{"formula": "hexagonal-diamond Ge", "sg": "P63/mmc", "case": "+0.8% biaxial strain in the (0001) plane", "xc": "PET-OMat-S (machine-learned potential)", "average volume per atom [Å^3/atom]": 24, "experimental value": "unstrained Ge (Fd-3m): volume = 22.63 Å³/atom (298 K, diffraction)"}
{"formula": "As₂Bi₅In₇", "sg": "R3m, rhombohedral", "xc": "DFT-r2SCAN", "average volume per atom [Å^3/atom]": 36}
{"formula": "CN₄Zr₂", "sg": "P3̄m1, trigonal", "xc": "DFT-r2SCAN", "average volume per atom [Å^3/atom]": 13}
{"formula": "Ag₃Pd", "sg": "I4/mmm, tetragonal", "xc": "vdW-DF3-opt2", "average volume per atom [Å^3/atom]": 17}
{"formula": "AlGa₃N₄", "sg": "R3m, rhombohedral", "xc": "GFN1-xTB (tight binding)", "average volume per atom [Å^3/atom]": 13}
{"formula": "Ag₅Al", "sg": "P4/mmm, tetragonal", "case": "at 1.5 gigapascals", "xc": "AM05", "average volume per atom [Å^3/atom]": 16}
{"formula": "Al₅Ru₃", "sg": "Amm2, orthorhombic", "xc": "AM05", "average volume per atom [Å^3/atom]": 14}
{"formula": "Al₃As₂BiGaSb", "sg": "Cm, monoclinic", "xc": "r2SCAN50", "average volume per atom [Å^3/atom]": 26}
{"formula": "BaNa₂Sb₂Sr", "sg": "P4̄m2, tetragonal", "xc": "SCAN", "average volume per atom [Å^3/atom]": 39}
{"formula": "AlBN2", "sg": "Pm", "case": "-1% uniaxial strain along [100]", "xc": "DFT (LDA)", "remark": "doubtful: it relaxed to a cell whose proportions differ from the given one's by over 8%", "average volume per atom [Å^3/atom]": 9}
{"formula": "NiV₅", "sg": "Cmmm, orthorhombic", "xc": "DFT-r2SCAN", "average volume per atom [Å^3/atom]": 13}
{"formula": "AgCdHfZr", "sg": "P4mm, tetragonal", "xc": "GAM", "average volume per atom [Å^3/atom]": 22}
{"formula": "Fe₂TaZr", "sg": "P4/mmm, tetragonal", "xc": "DFT-PBEsol", "average volume per atom [Å^3/atom]": 15}
{"formula": "HfO₃Zn", "sg": "R3c, rhombohedral", "xc": "DFT-PBEsol", "average volume per atom [Å^3/atom]": 11}
{"formula": "TiGeO4", "sg": "I-4m2", "xc": "DFT-PBEsol", "average volume per atom [Å^3/atom]": 11}
{"formula": "AgCY₂", "sg": "R3̄m, rhombohedral", "xc": "HISS", "average volume per atom [Å^3/atom]": 21}
{"formula": "AuLiMgZr", "sg": "F4̄3m, cubic", "xc": "AM05+SOC", "average volume per atom [Å^3/atom]": 17}
{"formula": "Cu₆IrTi", "sg": "P4/mmm, tetragonal", "xc": "DFT-PBEsol", "average volume per atom [Å^3/atom]": 12}
{"formula": "CdIr₂Nb", "sg": "P4/mmm, tetragonal", "xc": "DFT-HSE06", "average volume per atom [Å^3/atom]": 16}
{"formula": "BrClCs₂F₄", "sg": "P2/m, monoclinic", "xc": "DFT (LDA)", "average volume per atom [Å^3/atom]": 24}
{"formula": "CN₃Ta₂V₂", "sg": "P3m1, trigonal", "xc": "MACE-MPA-0 (machine-learned potential)", "average volume per atom [Å^3/atom]": 10}
{"formula": "Sr2AuAl", "sg": "R3m", "xc": "vdW-DF2", "average volume per atom [Å^3/atom]": 37}
{"formula": "PbCdSn2Se4", "sg": "P2/m", "case": "+1.5% uniaxial strain along [100]", "xc": "HISS", "average volume per atom [Å^3/atom]": 27}
{"formula": "Ag₂PbSe₂", "sg": "I4/mmm, tetragonal", "xc": "DFT-HSE06", "average volume per atom [Å^3/atom]": 23}